First-principles data

With DFT-r2SCAN, we obtain for Os2PO5 (I4_1/amd) (under uniaxial strain of -3% in the [001] direction) a length of lattice vector a of 5.470 Å, a cell parameter along the c axis of 12.39 Å, a ρ_calc of 8.807 g cm⁻³, an average nearest-neighbor distance of 1.732 Å, a shortest P nearest-neighbour distance of 1.531 Å and a distance from P to its farthest first-shell neighbor of 1.531 Å. Calculations on NiPtSi2 (Pmn2_1) with DFT-r2SCAN yield a length of lattice vector a of 3.484 Å, a b of 5.366 Å, a cell parameter along the c axis of 5.814 Å, a ρ_calc of 9.469 g cm⁻³ and an average nearest-neighbor distance of 2.347 Å. Calculations on Ca2Al3Ga5 (C222) with DFT-r2SCAN yield a length of lattice vector a of 6.032 Å, a b of 10.88 Å, a cell parameter along the c axis of 6.023 Å, a ρ_calc of 4.281 g cm⁻³ and an average nearest-neighbor distance of 2.673 Å. Calculations on UPtSn (P-62m) (+0.5% uniaxial strain along [1-100]) with DFT-PBEsol yield a length of lattice vector a of 7.328 Å, a cell parameter along the c axis of 4.129 Å, a ρ_calc of 14.35 g cm⁻³, an average nearest-neighbor distance of 2.854 Å, a shortest Sn nearest-neighbour distance of 2.773 Å and a distance from Sn to its farthest first-shell neighbor of 2.780 Å. Calculations on SnGe5 (P2_1/m) with DFT-r2SCAN yield a length of lattice vector a of 7.154 Å, a b of 4.121 Å, a cell parameter along the c axis of 10.09 Å, a ρ_calc of 5.382 g cm⁻³, an average nearest-neighbor distance of 2.487 Å and a conventional unit cell angle β of 90.10 deg. Calculations on Sn3Si3C4Ge2 (Cm) with DFT-r2SCAN yield a length of lattice vector a of 6.189 Å, a b of 10.70 Å, a cell parameter along the c axis of 6.309 Å, a ρ_calc of 5.313 g cm⁻³, an average nearest-neighbor distance of 2.057 Å and a conventional unit cell angle β of 108.6 deg. With DFT-r2SCAN, we obtain for HfZr3Co4Ni4In4 (P-43m) a length of lattice vector a of 6.290 Å, a ρ_calc of 9.220 g cm⁻³ and an average nearest-neighbor distance of 2.715 Å. With DFT-HSE06, we obtain for RuAgF6 (P-31c) (pressurized to 20 GPa) a length of lattice vector a of 4.808 Å, a cell parameter along the c axis of 8.862 Å, a ρ_calc of 6.044 g cm⁻³, an average nearest-neighbor distance of 1.886 Å, a shortest F nearest-neighbour distance of 1.832 Å and a distance from F to its farthest first-shell neighbor of 1.832 Å. With DFT-r2SCAN, we obtain for PtPdSi2 (P2_1/m) (+3.6% biaxial strain parallel to (010)) a length of lattice vector a of 5.780 Å, a b of 3.398 Å, a cell parameter along the c axis of 6.241 Å, a ρ_calc of 9.692 g cm⁻³, an average nearest-neighbor distance of 2.452 Å and a shortest Pd nearest-neighbour distance of 2.456 Å. Calculations on Ba2RuCoO6 (Fm-3m) with DFT-PBEsol yield a length of lattice vector a of 7.924 Å, a ρ_calc of 7.084 g cm⁻³ and an average nearest-neighbor distance of 2.126 Å. Calculations on Nb2MnIn (P4/mmm) (-1.5% biaxial strain parallel to (001)) with DFT-r2SCAN yield a length of lattice vector a of 2.911 Å, a cell parameter along the c axis of 7.871 Å, a ρ_calc of 8.854 g cm⁻³, an average nearest-neighbor distance of 2.673 Å, a shortest In nearest-neighbour distance of 2.911 Å and a distance from In to its farthest first-shell neighbor of 3.129 Å. With DFT-r2SCAN, we obtain for NbSiC2 (P3m1) a length of lattice vector a of 3.213 Å, a cell parameter along the c axis of 21.96 Å, a ρ_calc of 4.906 g cm⁻³ and an average nearest-neighbor distance of 1.960 Å. Calculations on W2TiS2Se4 (P3m1) (-3.6% uniaxial strain along [11-20]) with r2SCAN+D3(BJ) yield a length of lattice vector a of 3.301 Å, a cell parameter along the c axis of 19.61 Å, a ρ_calc of 7.307 g cm⁻³, an average nearest-neighbor distance of 2.479 Å, a shortest S nearest-neighbour distance of 2.409 Å and a distance from S to its farthest first-shell neighbor of 2.429 Å. With DFT-r2SCAN, we obtain for Zr3NbTi2Ge4 (Amm2) (+0.8% biaxial strain parallel to (100)) a length of lattice vector a of 3.702 Å, a b of 9.910 Å, a cell parameter along the c axis of 9.842 Å, a ρ_calc of 6.923 g cm⁻³, an average nearest-neighbor distance of 2.659 Å and a shortest Nb nearest-neighbour distance of 2.654 Å. With DFT-r2SCAN, we obtain for Y2CuZn4Ga3 (P-4m2) a length of lattice vector a of 4.089 Å, a cell parameter along the c axis of 10.50 Å, a ρ_calc of 6.732 g cm⁻³, an average nearest-neighbor distance of 2.580 Å, a shortest Y nearest-neighbour distance of 3.122 Å and a distance from Y to its farthest first-shell neighbor of 3.353 Å. With DFT-r2SCAN, we obtain for Nb8Re (I4/mmm) (pressurized to 12 GPa) a length of lattice vector a of 9.672 Å, a cell parameter along the c axis of 3.191 Å, a ρ_calc of 10.34 g cm⁻³, an average nearest-neighbor distance of 2.757 Å, a shortest Nb nearest-neighbour distance of 2.740 Å and a distance from Nb to its farthest first-shell neighbor of 3.261 Å. With DFT-r2SCAN, we obtain for post-aragonite CaCO3 (pressurized to 6 GPa) a length of lattice vector a of 4.907 Å, a b of 4.718 Å, a cell parameter along the c axis of 4.253 Å, a ρ_calc of 3.376 g cm⁻³, an average nearest-neighbor distance of 1.510 Å and a shortest C nearest-neighbour distance of 1.279 Å. Experiment gives CaCO3 (vaterite) at ambient pressure a density of 2.653 g/cm³ (298 K, X-ray). With DFT-PBEsol, we obtain for PbSn4S5 (R-3m) (under uniaxial strain of +2.4% in the [0001] direction) a length of lattice vector a of 4.048 Å, a cell parameter along the c axis of 51.21 Å, a ρ_calc of 5.774 g cm⁻³, an average nearest-neighbor distance of 2.885 Å, a shortest Sn nearest-neighbour distance of 2.873 Å and a distance from Sn to its farthest first-shell neighbor of 2.885 Å. In the lab, unstrained PbSn4S5 (montesite) shows a density of 5.66 g/cm³ (natural, massive; species status uncertain). With DFT-PBEsol, we obtain for Mo2Ir3 (P3m1) (pressurized to 12 GPa) a length of lattice vector a of 2.715 Å, a cell parameter along the c axis of 22.05 Å, a ρ_calc of 18.13 g cm⁻³, an average nearest-neighbor distance of 2.656 Å and an average distance from the Ir site to its 12 nearest neighbors of 2.706 Å. With DFT-r2SCAN, we obtain for K4Pt2Te3Se (Cm) (+1.6% biaxial strain parallel to (100)) a length of lattice vector a of 8.728 Å, a b of 10.35 Å, a cell parameter along the c axis of 7.985 Å, a ρ_calc of 5.235 g cm⁻³, an average nearest-neighbor distance of 2.943 Å and a shortest Pt nearest-neighbour distance of 2.537 Å. Calculations on Fe3PtPdNi7 (Pmmm) with DFT-PBEsol yield a length of lattice vector a of 3.631 Å, a b of 3.637 Å, a cell parameter along the c axis of 10.42 Å, a ρ_calc of 10.62 g cm⁻³ and an average nearest-neighbor distance of 2.473 Å. With DFT-r2SCAN, we obtain for Pb8S3Se4Te (P4/mmm) a length of lattice vector a of 4.356 Å, a cell parameter along the c axis of 24.61 Å, a ρ_calc of 7.814 g cm⁻³ and an average nearest-neighbor distance of 3.026 Å. Calculations on MnAl (Pm-3m) with DFT-PBEsol yield a length of lattice vector a of 2.915 Å, a ρ_calc of 5.495 g cm⁻³, an average nearest-neighbor distance of 2.524 Å, a shortest Al nearest-neighbour distance of 2.524 Å and a distance from Al to its farthest first-shell neighbor of 2.524 Å. Experiment gives it a = 2.98 Å (CsCl type). Experiment gives MnAl (τ (L1_0), P4/mmm) a density of 5.2 g/cm³. With HSE06+D3, we obtain for C7H5NO5 (P-1) a length of lattice vector a of 5.097 Å, a b of 8.796 Å, a cell parameter along the c axis of 9.294 Å, a ρ_calc of 1.710 g cm⁻³, an average nearest-neighbor distance of 1.151 Å and a shortest H nearest-neighbour distance of 0.986 Å. When it is measured, a = 5.125, b = 8.776, c = 9.267 Å (single crystal, 120 K, single-crystal diffraction, on the paper's own axes).